Computed values

Within r2SCAN+D3(BJ), IN<sub>3</sub>Sr in P2<sub>1</sub>/m, monoclinic is found to have a low-frequency dielectric constant of 11.8.
Within r²SCAN, ClRb in R3m, rhombohedral is found to have an E<sub>f</sub> of -2.19 eV per atom. In the lab, ClRb (Fm-3m) shows a formation enthalpy of -430.5 kJ/mol (298 K).
hexagonal HgO (+2.4% [0001] uniaxial strain) was studied in r2SCAN+D3(BJ) (remark: without LO-TO splitting), where its top zone-centre optical mode equals 600 cm-1.
C<sub>3</sub>SSe<sub>2</sub>Y<sub>6</sub> in C2/m, monoclinic (at 4.5 gigapascals) was studied in PBEsol, where its calculated electronic band gap equals 0.00 eV.
AsNb<sub>2</sub>P<sub>3</sub>Ta<sub>2</sub> in Cm, monoclinic was studied in PBEsol, where its E<sub>f</sub> equals -0.97 eV per atom.
Zr3TiN4O2 in Cm was studied in PBEsol, where its elastic Debye temperature θ<sub>D</sub> equals 559.1 K.
Na2CsNbO4 in I-42m (-2% biaxial strain in the (001) plane) was studied in r²SCAN, where its low-frequency dielectric constant equals 6.1.
Within HSE06, AlGa<sub>3</sub>N<sub>2</sub>P<sub>2</sub> in P3m1, trigonal (lattice parameters set to Ga<sub>3</sub>AlN<sub>2</sub>As<sub>2</sub> values) is found to have a wavenumber of the lowest-lying optical phonon at the Brillouin zone centre (negative if imaginary) of 72.55 cm-1.
Within PET-OMat-S+D3(BJ) (machine-learned potential), AlTe in R3m, rhombohedral is found to have a cell volume per atom of 30.3 Å3/atom.
Within PBEsol, BeN<sub>2</sub>OSr<sub>3</sub> in P4/mmm, tetragonal is found to have an elastic modulus C<sub>13</sub> of 41.60 GPa, an elastic modulus C<sub>33</sub> of 181.3 GPa, an elastic modulus C<sub>44</sub> of 17.41 GPa, a ν (Hill average) of 0.306, a longitudinal wave velocity of the polycrystalline aggregate of 5.399 km/s and a S-wave velocity of the polycrystalline material of 2.856 km/s.
Ge5C3 in Cm (+2% biaxial strain in the (001) plane) was studied in PET-OMat-S (machine-learned potential), where its E<sub>strain</sub> equals 7.402 meV per atom and its mean in-plane stress σ<sub>∥</sub> (positive = tensile) equals 3.994 GPa.
Within r2SCAN+D3(BJ), h-N<sub>3</sub>W<sub>2</sub> is found to have a cell volume per atom of 11.2 Å3/atom.
Within LAK, SrGe2Bi in P4/mmm is found to have a D(E) averaged from about 0.2 eV below to about 0.2 eV above E<sub>F</sub> of 0.588 states/eV per atom.
Within HSE06+BSE, orthorhombic O<sub>3</sub>SrZr in Pnma, orthorhombic (shear strain of +6.75% between the [010] and [100] directions) is found to have a BSE refractive index at 589 nm of 2.169.
InAl4N5 in Imm2 (-3% biaxial strain in the (001) plane, other dimensions held) was studied in HSE06, where its calculated smallest valence-to-conduction band gap at the same k-point equals 3.719 eV. Experiment gives Al0.8In0.2N (alloy, P63mc) a band gap of 4.24 eV (film, along c, 300 K, spectroscopic ellipsometry).
CGe<sub>3</sub>Pb<sub>4</sub> in P-4m2, tetragonal (-3% (001) biaxial strain) was studied in HSEsol, where its calculated electronic band gap equals 0.00 eV.
Within LAK, GaIn<sub>3</sub>N<sub>4</sub> in R3m, rhombohedral (remark: doubtful: it includes the strain energy of another functional's geometry) is found to have an E<sub>f</sub> of -0.24 eV per atom.
CuAsS in P-3m1 (-2.4% biaxial strain in the (10-10) plane) was studied in MS0, where its D(E) averaged from about 0.2 eV below to about 0.2 eV above E<sub>F</sub> equals 0.231 states/eV per atom, its E<sub>strain</sub> equals 9.745 meV per atom and its mean in-plane stress σ<sub>∥</sub> (positive = tensile) equals -2.861 GPa.
Rh3IrAl4 in P4/mmm was studied in optB88-vdW, where its cell volume per atom equals 13.8 Å3/atom.
BaCdO<sub>3</sub>Zn in Imm2, orthorhombic was studied in PBEsol, where its cell volume per atom equals 14.5 Å3/atom.
Mg<sub>5</sub>PdSn in P4/mmm, tetragonal was studied in rev-vdW-DF2, where its D(E) averaged from about 0.2 eV below to about 0.2 eV above E<sub>F</sub> equals 0.269 states/eV per atom.
Within WC, MgLaAg2 in R-3m is found to have a wavenumber of the lowest-lying optical phonon at the Brillouin zone centre (negative if imaginary) of 86.16 cm-1.
AsCuFSr in P4/nmm, tetragonal (shear strain of +3.38% between the [100] and [001] directions) was studied in r²SCAN, where its D(E) averaged from about 0.2 eV below to about 0.2 eV above E<sub>F</sub> equals 0.359 states/eV per atom, its E<sub>strain</sub> equals 2.733 meV per atom and its τ equals 1.425 GPa.
Within SG4, NbTiSi4 in C2/m is found to have an E<sub>f</sub> of -0.60 eV per atom.